Boltzmann equation in r2SCAN gives Ag2Ga2SeS3 (C2) a coherence fraction κ_C/(κ_P + κ_C) at 300 K from r2SCAN BTE calculations of 15.38 %, a κ_L anisotropy (max/min) at 300 K from the r²SCAN phonon BTE of 1.21, a lattice thermal conductivity along the least conductive direction at 300 K (BTE, r2SCAN) of 0.70 W m-1 K-1, a r2SCAN average phonon linewidth-to-frequency ratio at 300 K of 4.0 % and an orientationally averaged κ_lat at 300 K from r2SCAN of 0.764 W m-1 K-1.
As measured, GaCsSe3 (P21/c) has an optical gap of 2.17 eV (at an unstated temperature, by diffuse reflectance, on a powder). hybrid DFT (HSE06) predicts that GaCsSe₃ (P2₁/c) has a calculated electronic band gap of 2.7 eV.
AMSET without the carriers' screening of phonons (r2SCAN's bands fitted to HSE06's, with spin-orbit coupling) gives CdAlSbS (R3m) a Fröhlich scattering fraction for electrons in the impurity-free crystal at 900 K of 97 %, a best-to-worst-axis S²σ ratio at 900 K from AMSET, at the electron concentration that maximizes the best-axis S²σ of 1.4, a maximum n-type power factor along the best axis at 900 K (AMSET) of 8.9 μW/(cm K²), an n-type electrical conductivity from AMSET at a carrier density of 10¹⁹ cm⁻³ and T = 900 K of 99 S/cm and an AMSET-calculated mobility at 900 K for an electron concentration of 10¹⁹ cm⁻³ of 62 cm2/V·s.
DFT (r2SCAN) gives AuRu₂Sc₃(101̄2) surface (P3̄m1) a surface energy σ of 1.8 J m⁻².
r2SCAN+U predicts that FeBa₂TlO₅ (C2/c) has a V/N of 17 Å^3/atom.
DFT (r2SCAN) gives the (101) surface of GeS2 (I-42d) a surface energy σ of 0.6 J m⁻².
DFT (r2SCAN) gives RhLaP (I4₁md) a V/N of 21 Å^3/atom.
DFT (r2SCAN) gives the (11-23) surface of BaPbHf2O6 (R3) a surface energy σ of 1.3 J m⁻².
DFT (r2SCAN) gives Sc₄S₃ (R3̄m) a B_0 of 92 GPa.
DFT (r2SCAN) gives GaNa₅Ge₂ (Ibam) a B_0 of 22 GPa.
DFT (r2SCAN) predicts that marokite (Mn₂CaO₄) has an absorption length at 30.4 nm (TDDFT) of 13.7 nm, an absorption length at 58.4 nm (TDDFT) of 8.9 nm, a 30.4 nm reflectivity calculated with time-dependent DFT of 2.37 % and a 58.4 nm reflectivity calculated with time-dependent DFT of 7 %.
at 0 K, r2SCAN predicts that Ga2TeSe2 (I41md) has a largest linear electro-optic coefficient at constant strain of 1.78 pm/V, a maximum clamped n³r/ε (ε along the applied field) of 3.35 pm/V and a constant-strain EO figure of merit n³r in the most favorable direction of 25.7 pm/V.
DFT (r2SCAN) predicts that AgV3O8 (P21/m) (remark: without LO-TO splitting) has an ω_max(Γ) of 1012 cm^-1.
Meep, on r2SCAN gives Al₃Sc₅ (C2/m) a wire-grid polarizer extinction ratio at 248 nm of 26.3 dB and a transmittance of the wire-grid polariser at a wavelength of 248 nm of 45 %.
Experiment gives Ga2Te3 (sphalerite, F-43m) a thermal conductivity of 1.4 W/(m K) (approximate). Boltzmann equation in r2SCAN+rVV10 predicts that Ga₂Te₃ (Cc) has a wave-like tunneling fraction of the lattice thermal conductivity at 300 K from r2SCAN with van der Waals corrections of 1.86 %, a κ_L anisotropy (max/min) at 300 K from the r²SCAN phonon BTE of 1.44, a lattice thermal conductivity along the least conductive direction at 300 K (BTE, r2SCAN) of 2.60 W m-1 K-1, a mean relative phonon linewidth at 300 K (dispersion-corrected r2SCAN) of 1.1 % and a BTE-calculated mean phonon thermal conductivity κ_ph at 300 K using the r²SCAN functional of 3.24 W m-1 K-1.
r2SCAN+rVV10 predicts that Ga4SiSb2Te (I-42m) has a highest principal lattice thermal conductivity (LTC) at 300 K from an r2SCAN phonon BTE calculation of 13.93 W m-1 K-1.
isotropic Eliashberg theory in r2SCAN predicts that C40 NbSi2 (P6222) has an isotropic Eliashberg T_c (r2SCAN, SOC-corrected where applicable) of 0.2 K.
DFT (r2SCAN) predicts that Cd₂MgS₃ (Cmc2₁) has a magnetic moment per atom of 0.0 μ_B/atom.
Boltzmann equation in the hybrid HSE06 predicts that ThHf2N4 (Cmcm) has a coherence (tunnelling) conductivity normalised to total κ_L at 300 K (HSE06 + BTE) of 5.16 % and a HSE06 mean relative line width of the phonon modes at 300 K from the Peierls-Boltzmann equation of 2.24 %.
hybrid DFT (HSE06) gives Be₂MgTe₃ (Cmc2₁) (temperature: 300) a c-axis κ_l at T = 300 K obtained by solving the BTE at the HSE06 level of 19.01 W m-1 K-1.
DFT (r2SCAN) predicts that the (10-11) surface of RhB (P63/mmc) has a workfunction of 5.2 eV.
DFT (r2SCAN) gives Ga₂Y₄O₉ (P2₁/c) an E_form of -3.3 eV atom⁻¹.
r2SCAN+rVV10 gives Pr₄SiSe₃ (I4/mmm) an E_form of -1.9 eV atom⁻¹.
DFT (r2SCAN) predicts that Fe₂TlCl₆(101̄1) surface (P3̄1m) has a surface energy σ of 0.1 J m⁻².